DFT results

GGA-PBEsol run on rhombohedral MgLa2HfO6 (R-3) finished: formation energy = -3.5 eV per atom
PET-OMAD-S (machine-learned potential) run on Al2NP (Pmn21) finished: lowest optical phonon at the zone centre (negative if imaginary) = 112.7 cm⁻¹
WC run on tetragonal V5MnFe4 (P4/mmm) finished: net magnetic moment = 0.3 μB per atom
r²SCAN run on tetragonal Mn3Rh (P-4m2), +1.8% shear, axes [001] and [110] finished: net magnetic moment = 0.0 μB per atom
GGA-PBEsol run on trigonal RuCoNi2Al6 (P3m1) (remark: without LO-TO splitting) finished: highest zone-center phonon frequency = 385 cm⁻¹
MACE-MPA-0 (machine-learned potential) run on monoclinic CuP2VS6 (P2/c) (remark: not the ground state; doubtful: it includes the strain energy of another functional's geometry) finished: formation energy = -0.3 eV per atom
MACE-MPA-0 (machine-learned potential) run on monoclinic Ag2AlGaGeO6 (C2) finished: shear modulus (Hill average) = 43.09 GPa, Young's modulus (Hill average) = 114.7 GPa, Poisson's ratio (Hill average) = 0.331, longitudinal speed of sound in a polycrystal = 5.501 km/s, transverse speed of sound in a polycrystal = 2.766 km/s, elastic Debye temperature = 393.8 K
revTPSS run on trigonal Zn6Se5Te (P-3m1) (remark: doubtful: it includes the strain energy of another functional's geometry) finished: formation energy = -0.4 eV per atom
GGA-PBEsol run on Ti2Si (I4/mcm), on the lattice of Ti2Ge finished: elastic constant C33 = 239.7 GPa, elastic constant C44 = 116.0 GPa, Poisson's ratio (Hill average) = 0.201, longitudinal speed of sound in a polycrystal = 7.558 km/s, transverse speed of sound in a polycrystal = 4.626 km/s, elastic Debye temperature = 606.1 K
AM05 run on GaAlAs2 (P-4m2), +5.4% shear strain between [100] and [001] finished: mean electron effective mass = 0.07 electron masses
LAK run on Si2CSn (Ama2) finished: density of states within about 0.2 eV of the Fermi level = 0.291 states/eV per atom
TASK run on tetragonal GdSBr (P4/nmm) finished: largest spin moment on one atom = 6.775 μB
GGA-PBEsol run on Rb2TiWN4 (I-4) (remark: doubtful: the cell is unstable against strain in DFT) finished: shear modulus (Hill average) = 10.68 GPa, Young's modulus (Hill average) = 30.14 GPa, elastic constant C11 = 113.7 GPa, elastic constant C12 = 20.06 GPa, elastic constant C13 = 40.81 GPa, elastic constant C33 = 79.47 GPa
r²SCAN run on beta-PbO2 (P42/mnm), +0.5% biaxial strain in the (110) plane finished: strain normal to the (110) plane = -0.209 %
PET-OMat-S (machine-learned potential) run on cubic Sr2CuSb (Fm-3m) (remark: without LO-TO splitting) finished: highest zone-center phonon frequency = 112 cm⁻¹
GLLB-SC run on tetragonal Rb2GeClBr5 (I4mm), (001) in-plane biaxial strain of +0.8% (remark: doubtful) finished: hole mass (harmonic mean over directions) = 1.496 m_e
BEEF-vdW run on tetragonal Fe5Co2Ni (I4/mmm), (001) in-plane biaxial strain of -2% finished: density of states within about 0.2 eV of the Fermi level = 0.840 states/eV per atom, spin polarisation near the Fermi level = -66.14 %, largest spin moment on one atom = 2.697 μB
B3LYP run on cubic Tl2CaPbBr6 (Fm-3m) finished: computed band gap = 4.3 eV
GGA-PBEsol run on trigonal LaHfPO6 (P312) finished: formation energy = -3.0 eV per atom
rVV10 run on hexagonal Zr3Rh2Ga4 (P-6), at 4 GPa finished: volume = 17 Å³ per atom
DFT-LDA run on cubic RhCu7 (Fm-3m) finished: volume = 11 Å³ per atom
r²SCAN run on monoclinic SrCoNiP2 (C2) finished: volume = 17 Å³ per atom
PET-OMAD-S (machine-learned potential) run on rhombohedral CaScS2 (R-3m) finished: shear modulus (Hill average) = 50.74 GPa, Young's modulus (Hill average) = 126.3 GPa, elastic constant C11 = 145.4 GPa, elastic constant C12 = 41.76 GPa, elastic constant C13 = 58.40 GPa, elastic constant C33 = 135.1 GPa
GGA-PBEsol run on orthorhombic LiAgF2 (Pmma) (remark: doubtful: the gap is so narrow that the bands may be inverted) finished: hole mass (harmonic mean over directions) = 1.684 m_e
HSE run on monoclinic NiVO4 (C2/m), uniaxial ε_[010] = +3%, ε⊥ = 0 finished: largest spin moment on one atom = 0.961 μB
GGA-PBEsol run on monoclinic Co3Au3Sn2 (Pm), uniaxial ε_[010] = +2%, ε⊥ = 0 finished: net magnetic moment = 0.0 μB per atom
SOGGA run on monoclinic Co4PdPt3 (Cm), +2.25% shear, axes [100] and [010] finished: net magnetic moment = 1.1 μB per atom
MACE-MPA-0 (machine-learned potential) run on rhombohedral Sc3VHf3N8 (R-3m) finished: elastic constant C44 = 138.4 GPa, Poisson's ratio (Hill average) = 0.221, longitudinal speed of sound in a polycrystal = 7.195 km/s, transverse speed of sound in a polycrystal = 4.305 km/s, elastic Debye temperature = 624.1 K
HSE run on hexagonal BaHSeI (P63mc), cell parameters taken from BaHSI finished: computed smallest direct gap = 4.394 eV
GGA-PBEsol run on monoclinic CoIrPt2Cu2 (C2/m) finished: formation energy = 0.0 eV per atom
LAK run on tetragonal TaRu5Al4 (P4/mmm) finished: computed band gap = 0.0 eV
SOGGA run on alpha-PbO2-type tin(IV) oxide, (100) in-plane biaxial strain of -3% finished: volume = 12 Å³ per atom [measured: unstrained SnO2 (P42/mnm): volume 11.92 Å³/atom (diffraction)]